We ran SCAN+rVV10 on Ge3Bi2Se3Te3 (R3m) (remark: doubtful: it includes the strain energy of another functional's geometry) and found that its formation enthalpy is -0.11 eV atom⁻¹.
We ran r2SCAN+D3(BJ) on V3ZrS3Se5 (Cm) and found that its density of electronic states g(E) within roughly 0.4 eV on either side of the Fermi level is 0.458 states/eV per atom, its spin polarization near E_F is 77.04 % and its highest spin moment of any atom is 1.383 Bohr magnetons.
When trigonal TeAs2 (No. 164) (+0.75% uniaxial strain along [1-100]) is calculated with SCAN+rVV10, the strain-induced change in total energy is 0.307 meV atom⁻¹ and the axial stress under uniaxial loading (tensile positive) is 0.563 GPa.
When monoclinic C2N4O4Te3 (No. 15) (at 6 GPa) is calculated with DFT-LDA (remark: doubtful: the gap is so narrow that the bands may be crossed or inverted), the calculated minimum direct band gap is 0.257 eV.
We ran EAM (force field) on tetragonal Ti3Mo5 (No. 123) and found that its mean atomic volume is 16.2 Å³/atom.
When W2Ir3Ru3 (P-3m1) is calculated with SCAN, the density of electronic states g(E) within roughly 0.4 eV on either side of the Fermi level is 0.517 states/eV per atom.
When orthorhombic SnPtS4 (No. 74) is calculated with GGA-PBEsol, the mean atomic volume is 21.9 Å³/atom.
We ran GGA-PBEsol on hexagonal CaAs (No. 189) (+0.5% uniaxial strain along [0001]) and found that its density of electronic states g(E) within roughly 0.4 eV on either side of the Fermi level is 0.150 states/eV per atom, its strain-induced change in total energy is 0.189 meV atom⁻¹ and its axial stress under uniaxial loading (tensile positive) is 0.438 GPa.
When trigonal AgSnGaF6 (No. 143) (+1.5% biaxial strain in the (0001) plane) is calculated with r2SCAN+rVV10, the lattice parameter a is 5.645 angstrom, the unit cell dimension c is 4.300 angstrom, the ρ_calc is 5.743 g cm⁻³, the average nearest-neighbor distance is 2.030 angstrom, the shortest Sn nearest-neighbour distance is 2.375 angstrom and the longest Sn–neighbour distance in the first coordination sphere is 2.482 angstrom.
When monoclinic Zn3Pb5Se4Te4 (No. 8) is calculated with DFT-LDA, the m_e* is 0.46 m0.
We ran r2SCAN meta-GGA on orthorhombic SrCa3SiGe (No. 26) and found that its mean atomic volume is 29.2 Å³/atom.
We ran r2SCAN meta-GGA on trigonal Ni2Cu7 (No. 162) and found that its elastic stiffness c33 is 316.3 GPa, its elastic stiffness c44 is 55.11 GPa, its Poisson's ratio (Hill) is 0.335, its isotropic aggregate V_P is 5.356 km s⁻¹, its isotropic aggregate V_S is 2.666 km s⁻¹ and its Debye temperature (elastic) is 398.6 K.
When Sr2YRuO6 (P4/mmm) is calculated with SevenNet-0 (machine-learned potential), the mean atomic volume is 14.7 Å³/atom.
We ran GGA-PBEsol on cubic perovskite PbZrO3 and found that its threshold energy for strong absorption (10 per micrometer) is 3.193 eV, its reflectivity R(λ = 589 nm) is 24.11 %, its index of refraction n for 589 nm light is 2.930, its optical extinction coefficient at a wavelength of 589 nm is 0.000, its index of refraction n for 193 nm light is 2.215 and its optical extinction coefficient at a wavelength of 193 nm is 2.187. When PbZrO3 (Pbam) is measured, the refractive index is 2.18 (at 589 nm, middle principal value).
We ran GGA-PBEsol on NiAs-type BaO (No. 194) (at 4 GPa) (remark: doubtful: two programs disagree under PBEsol) and found that its hole effective mass (harmonic mean over directions) is 0.871 m0.
When Zr2SnC MAX phase is calculated with MACE-MPA-0 (machine-learned potential), the elastic stiffness c44 is 100.3 GPa, the Poisson's ratio (Hill) is 0.250, the isotropic aggregate V_P is 6.249 km s⁻¹, the isotropic aggregate V_S is 3.607 km s⁻¹ and the Debye temperature (elastic) is 455.4 K.
We ran r2SCAN+D3(BJ) on monoclinic SnPt4S10 (No. 12) (at 1.5 GPa) and found that its lattice parameter a is 21.11 angstrom, its b-axis length is 3.565 angstrom, its unit cell dimension c is 8.051 angstrom, its ρ_calc is 7.149 g cm⁻³, its average nearest-neighbor distance is 2.393 angstrom and its shortest S nearest-neighbour distance is 2.379 angstrom.
When hexagonal WSe2 (No. 187) (-1.5% biaxial strain in the (0001) plane) is calculated with rev-vdW-DF2, the calculated minimum direct band gap is 1.736 eV. Experiment gives unstrained WSe2 (P63/mmc) a smallest direct gap of 1.62 eV (spectroscopic ellipsometry).
We ran r2SCAN meta-GGA on hexagonal W2MoCrN4 (No. 174) (remark: doubtful) and found that its formation enthalpy is -0.36 eV atom⁻¹.
When orthorhombic C4H10N2O4 (No. 19) (-1% biaxial strain in the (001) plane) is calculated with r2SCAN+D3(BJ)-ATM, the m_e* is 3.21 m0.
When tetragonal CaPbSeS (No. 99) is calculated with SevenNet-0 (machine-learned potential), the bulk modulus is 49 GPa.
We ran r2SCAN meta-GGA on tetragonal Hg4Ag (No. 87) and found that its mean atomic volume is 23.1 Å³/atom.
We ran vdW-DF2 on tetragonal TaCo4Al5 (No. 123) (+1% biaxial strain in the (001) plane) and found that its density of electronic states g(E) within roughly 0.2 eV on either side of the Fermi level is 0.591 states/eV per atom, its strain-induced change in total energy is 2.297 meV atom⁻¹ and its direction-averaged in-plane stress σ_ip (positive for tension) is 2.489 GPa.
We ran HSE06 hybrid DFT on orthorhombic Rh2Cu3Pt3 (No. 21) and found that its density of electronic states g(E) within roughly 0.2 eV on either side of the Fermi level is 0.681 states/eV per atom.